Simulation summary

crystal, symmetry, system, measured, theory, remark, calculated electronic band gap [eV]
ordered Si0.1Ge0.9, Imm2, biaxially strained by -0.5% in the (100) plane, -, GGA-PBEsol, -, 0.17
GeO3Zr, Pm-3m, -, -, GGA-PBEsol, -, 1.45
thorium dodecaboride, Fm-3m, biaxially strained by -1.2% in the (111) plane, -, r²SCAN, -, 0.00
Zn3InAlO6, R3m, "+1% biaxial strain in the (0001) plane, other dimensions held", -, HSEsol, -, 2.92
rocksalt silver chloride, -, relaxed from the rocksalt structure, band gap 3.3 eV (face-centred cubic), GW (G₀W₀@PBE), -, 2.41
ordered In0.75Ga0.25As, P-43m, -, "In0.75Ga0.25As (alloy, F-43m): band gap 0.57 eV (12 K, band-to-band photoluminescence peak)", revPBE+D3, -, 0.00
V5B2Si, I4/mcm, -, -, vdW-DF-cx, -, 0.00
zinc germanium nitride, R3m, under +0.75% shear between [11-20] and [1-100], "unstrained ZnGeN2 (Pna21): band gap 3.2 eV (powder, diffuse reflectance at room temperature)", PBE0, -, 1.01
AlCCrTa, P63mc, -, -, GGA-PBE, -, 0.00
ScSb3Se4Te2, R3m, -2% uniaxial strain along [0001], -, PBE+D3(BJ), doubtful: the gap is so narrow that the bands may be crossed or inverted, 0.08
C3GeSi4, P-43m, +3% biaxial (001) strain at constant perpendicular cell length, -, GGA-PBEsol, -, 0.00
2H-tungsten diselenide, -, "+2% [1-100] uniaxial strain, lateral dimensions fixed", "unstrained WSe2 (2H, P63/mmc): band gap 1.2 eV (bulk, indirect)", HSE06@PBE, -, 1.26